HSE run on orthorhombic In3Al2P4As (Imm2), (010) surface plane, 4.1 Å thick film finished: theoretical VBM–CBM gap = 2.26 eV
r²SCAN run on monoclinic Sr3PbGe2Se8 (C2) finished: theoretical VBM–CBM gap = 1.94 eV
PBEsol+DMFT run on tetragonal TiPtAu (I4mm), (110) surface plane, 4.7 Å thick film finished: theoretical VBM–CBM gap = 0.00 eV
r²SCAN run on In3AlP4 (R-3m), (11-20) surface, 5.7 Å film finished: theoretical VBM–CBM gap = 0.00 eV; vs measured: In3AlP4 (alloy, P63mc): band gap 2.05 eV (nanostructure, 300 K, cathodoluminescence)
GGA-PBEsol run on BaHOCl (Pnma) finished: theoretical VBM–CBM gap = 5.12 eV
r²SCAN run on Sn2Ge5C (P1) finished: theoretical VBM–CBM gap = 0.00 eV
GGA-PBEsol run on ZrPd2In, (110)-oriented film, t ≈ 7 Å, outermost In atoms replaced with Pb finished: theoretical VBM–CBM gap = 0.00 eV
GGA-PBEsol run on rhombohedral Sc4RuCu2Ga (R-3m), (10-10) surface plane, 5.3 Å thick film finished: theoretical VBM–CBM gap = 0.00 eV
N12-SX run on InSbSe3 (P3m1), sheet, 2 layers finished: theoretical VBM–CBM gap = 0.84 eV; vs measured: bulk InSbSe3 (α, orthorhombic): band gap 1.1 eV
HSE run on Hf2GeN (P63/mmc), (11-20) surface, 4.8 Å film finished: theoretical VBM–CBM gap = 0.00 eV
GGA-PBEsol run on In3BiSe (P21/m), (001) surface, 9.6 Å film finished: theoretical VBM–CBM gap = 0.00 eV
DD-r2SCANH run on trigonal NaLiTeF6 (P312) finished: theoretical VBM–CBM gap = 7.00 eV